Q: What does DFT (r2SCAN) give for Ca2Mo3O8 in Cm?
A: The formation energy per atom is -2.49 eV/atom.

Task: estimate the DFT (PBEsol) result for ordered YSe0.5S0.5 in R3m, #160.
Answer: bulk modulus B 93 GPa

Q: What does DFT (r2SCAN) give for the (100) face of half-Heusler yttrium palladium bismuthide (remark: on (100), S next to Pd and Y, H to Pd, at a higher saddle than the lowest, with the bond at 1.79 Å)?
A: The r2SCAN saddle-point energy for H2S dissociation is -0.559 eV.

Q: What does DFT (r2SCAN) give for Hf16O48TiZn15 in P1, #1 (remark: the magnetic order is undecided)?
A: The magnetization M is 0.03 μB per atom.

Q: What does r²SCAN+U+rVV10 give for nickel metavanadate in C2/c, #15?
A: The formation energy per atom is -2.07 eV/atom.

Task: estimate the r²SCAN+U ΔSCF, scaled to measurement result for Ba2CdCl6 in P21/c, #14.
Answer: predicted lowest Ce³⁺ 4f → 5d excitation energy 3.97 eV

Task: estimate the r²SCAN+rVV10 result for Ag7CoS8Sb8 in P1, #1.
Answer: density 5.51 g/cm³, energy above the lowest-energy combination of other phases 105 meV per atom and cohesive energy E_c 3.19 eV/atom

Q: What does DFT (r2SCAN) give for the (001) face of AlCaMg11 in C2/m, #12?
A: The E_surf is 0.79 J/m^2.

Q: What does DFT (r2SCAN) give for Cr7O32Sr8Te in P1, #1?
A: The magnetization M is 0.00 μB per atom.

Task: estimate the hybrid DFT (HSE06) result for Br6Tl2Zr in R-3, #148.
Answer: calculated band gap 3.56 eV

Q: What does DFT (r2SCAN) give for Sr4CaO5 in I4/m?
A: The formation energy per atom is -3.01 eV/atom.

Task: estimate the a search for surface states (r²SCAN) result for AgBaS3Tb in C2/m, #12 (remark: 4f levels left out).
Answer: calculated surface E_g with a semi-local functional 1.27 eV

Task: estimate the r²SCAN+rVV10 result for Ba2MoO5 in Pnma, #62.
Answer: magnetization M 0.00 μB per atom

Task: estimate the DFT (r2SCAN) result for Sr2Au3Ga2 in Cmcm.
Answer: bulk modulus B 64 GPa

Experiment gives GdPd3 (Pm-3m) a volume of 16.98 Å³/atom (diffraction).
Task: estimate the DFT (r2SCAN) result for GdPd3 in Pm-3m, #221.
Answer: V/N 17.4 Å³ per atom

Q: What does G0W0 with spin-orbit coupling give for ordered W0.5Mo0.5O3 in Amm2, #38?
A: The calculated band gap is 2.93 eV.

Task: estimate the DFT (r2SCAN) result for Fe3Ni4Ga in I4/mmm.
Answer: modulus of elasticity in shear 78 GPa and elastic modulus (E) 205 GPa

Q: What does hybrid DFT (HSE06) give for ordered Mg0.2Hg0.8Te in I-4, #82?
A: The calculated min. direct gap is 0.58 eV, the calculated E_g^SOC is 0.29 eV, the density is 6.95 g/cm³ and the energy above the lowest-energy combination of other phases is 7 meV per atom.

Task: estimate the hybrid DFT (HSE06) result for La2Ta2(PO4)4(SO4)(SeO4) in P1.
Answer: calculated min. direct gap 4.71 eV, calculated E_g^SOC 4.68 eV, density 3.83 g/cm³ and energy above the lowest-energy combination of other phases 59 meV per atom

Task: estimate the r²SCAN+rVV10 result for Ga2O7Si2 in P21/c, #14.
Answer: density 4.28 g/cm³, energy above the lowest-energy combination of other phases 27 meV per atom and cohesive energy E_c 5.82 eV/atom

Q: What does DFT (r2SCAN) give for GdO6RhSr3 in R-3c, #167?
A: The density is 6.51 g/cm³, the energy above the lowest-energy combination of other phases is -50 meV per atom and the cohesive energy E_c is 5.68 eV/atom.

Q: What does DFT (r2SCAN) give for the (111) face of Mo2Si in I4/mcm, #140?
A: The vacuum work function is 4.28 eV.

Task: estimate the r²SCAN+rVV10 result for In5As3Se3 in Pmm2.
Answer: V/N 29.1 Å³ per atom

Q: What does HSE06+D3 give for ordered Mg0.5Hg0.5Te in I-42d, #122?
A: The calculated band gap is 1.77 eV.

Q: What does r²SCAN+rVV10, against HSE06's band edges give for a native In interstitial (In_i) in As2CuIn3Se2 in P-4m2, #115?
A: The depth of the defect's deepest level from the nearer band edge is 0.09 eV.

Q: What does r²SCAN+rVV10 give for the (100) face of ordered Cd0.5Zn0.5GeP2 in I-4, #82?
A: The E_surf is 0.95 J/m^2.

Task: estimate the band alignment in G0W0 (on r²SCAN's bands) result for the (110) surface of GaAlSb2 in I-42d.
Answer: G0W0 ionization potential 5.46 eV and E_vac − E_CBM (G0W0, most stable face) 3.90 eV

Q: What does DFT (r2SCAN) give for La2Pt3Sn5 in Cmc21, #36?
A: The bulk modulus B is 98 GPa.

Task: estimate the DFT (r2SCAN) result for FeGaO6Te in P-31c, #163.
Answer: modulus of elasticity in shear 97 GPa and elastic modulus (E) 247 GPa

Task: estimate the r²SCAN+rVV10 result for Cs2Ba2(CO3)3 in I213.
Answer: magnetization M 0.00 μB per atom

Q: What does DFT (r2SCAN) give for Ca2MgAg3 in P63/mmc?
A: The density is 5.21 g/cm³, the energy above the lowest-energy combination of other phases is 25 meV per atom, the cohesive energy E_c is 2.67 eV/atom and the DOS(E_F) is 0.58 per eV per atom.

Q: What does DFT (r2SCAN) give for La3IrSi6O18 in P3?
A: The formation energy per atom is -2.98 eV/atom.